How well do first-principles methods describe Na2S (Fm-3m)?

Volume. Calculations give 21.7 Å³/atom with LDA, 21.96 Å³/atom with PBEsol+D3(BJ), 23.61 Å³/atom with PET-OMat-S (machine-learned potential), 22.34 Å³/atom with PBE+D3(BJ) and 22.8 Å³/atom with rSCAN. Measurements give 23.39 Å³/atom (diffraction).